Benchmark for C13H6F4O4S (P212121)

Volume. In the lab it is 10.89 Å³/atom (120 K, diffraction). Calculations give 10.85 Å³/atom with SevenNet-0+D3(BJ) (machine-learned potential) and 10.61 Å³/atom with rVV10.